Calculated properties

## NiFe (R-3m)
DFT (r2SCAN) results
remark: doubtful: it includes the strain energy of another functional's geometry
energy relative to the C2/m structure: 22.14 meV/atom

## delafossite CuInO2, -3% uniaxial strain parallel to [0001]
DFT (r2SCAN) results
volume: 14 Å³ per atom
observed: unstrained CuInO2 (R-3m): volume 13.60 Å³/atom (diffraction)